First-principles data

Crystal & Symmetry & System & Functional & Remark & Result & experimental value \\
\hline
C49 TiSi2 & - & - & DFT (PBE) & - & D(E) averaged from about 0.4 eV below to about 0.4 eV above EF 0.281 states/eV per atom & - \\
RbBi2 & I41/amd & - & DFT (PBE) & - & mean atomic volume 38.8 Å³ per atom & - \\
Ca3Ag3AsP2 & P-62m & - & PET-MAD-S 1.6 (machine-learned potential) & - & bulk modulus B 69 GPa & - \\
face-centered cubic Ni & - & - & DFT (PBE) & - & mean atomic volume 10.9 Å³ per atom & volume 10.94 Å³/atom (diffraction) \\
ThTiB4 & Cmmm & C_B (site 2 of 3), 12.5% C-doped & r2SCAN meta-GGA & - & D(E) averaged from about 0.4 eV below to about 0.4 eV above EF 0.241 states/eV per atom & - \\
Mg2TiGeO6 & R3 & neutral Mg_Ti, 40-atom host supercell, chemical potentials taken from the elemental phases & optB86b-vdW & doubtful: it includes the strain energy of another functional's geometry & formation energy E_f 6.31 eV & - \\
rhombohedral In2O3 & - & - & PET-OMat-S (machine-learned potential) & - & mean atomic volume 13.3 Å³ per atom & volume 12.61 Å³/atom (diffraction) \\
As4P & Cm & - & PBE+D3(BJ) & - & cell parameter a 13.41 angstrom; b-axis length 3.730 angstrom; c 9.184 angstrom & - \\
(001)-oriented Hf2NbN3 surface & Immm & 19.0 Å slab & SevenNet-0 (machine-learned potential) & - & surface energy γ 2.31 J/m² & - \\
Mg2Zn3CdO6 & Cm & - & DFT (PBE) & - & hole conductivity effective mass (directional harmonic mean) 0.636 m_0 & - \\
RhPt & R-3m & - & DFT (PBEsol) & - & mean atomic volume 14.3 Å³ per atom & - \\
ordered Al0.8Ga0.2N & R3m & - & DFT (PBEsol) & - & cell parameter a 3.113 angstrom; c 38.12 angstrom & - \\
(001)-oriented InTaS2Se2 surface & P21/c & 12.7 Å slab & DFT (PBE) & doubtful: it includes the strain energy of another functional's geometry & surface energy γ 0.04 J/m² & - \\
(100)-oriented D022-TiGa3 surface & - & 3.8 Å slab & DFT (PBE) & - & work function 4.08 eV & - \\
Ti2N & R-3m & - & DFT (PBEsol) & - & mean atomic volume 12.2 Å³ per atom & Ti2N (I41/amd): volume 12.58 Å³/atom (diffraction) \\
SrAuSi3 & I4mm & - & DFT (PBEsol) & - & mean atomic volume 19.0 Å³ per atom & - \\
Hf2ZrS3Se3 & - & neutral Zr-on-Hf antisite (next to 2 S and 4 Se) in a sheet, 27-atom cell & WC & doubtful & CBM depth below vacuum 5.13 eV & - \\
Sb2Se2Te & R3m & 2D form, 2L & MACE-MPA-0+D3(BJ) (machine-learned potential) & - & cleavage energy 0.44 J/m² & - \\
W2Mo & P-3m1 & neutral W vacancy, 27-atom cell & DFT (PBE) & - & D(E) averaged from about 0.4 eV below to about 0.4 eV above EF 0.555 states/eV per atom & - \\
Co2NiSn2S2 & C2/m & - & DFT (PBEsol) & - & crystal density 7.469 g/cm³; mean nearest-neighbor separation 2.291 angstrom; cell parameter a 9.166 angstrom; b-axis length 5.322 angstrom; c 5.336 angstrom; interaxial angle β in the conventional cell 125.2 degrees & - \\
LaPd2Ge2 & I4/mmm & neutral O interstitial, 25-atom cell, from the pure elements & r2SCAN meta-GGA & - & formation energy E_f -2.05 eV & - \\
BeCdHg2Zn4Se4Te4 & Fmm2 & - & HSE06 hybrid DFT & - & calculated energy band gap 1.28 eV & - \\
In4Sb2AsP & P-42m & - & DFT-LDA & doubtful: it includes the strain energy of another functional's geometry & alloy formation enthalpy from the P-43m parent compounds In4Sb3As and In4AsP3 24.22 meV/atom & - \\
(11-20)-oriented ordered Mg0.5Zn0.5Se surface & P3m1 & 6.2 Å slab & HSE06+D4 & - & CBM depth below vacuum 3.16 eV & - \\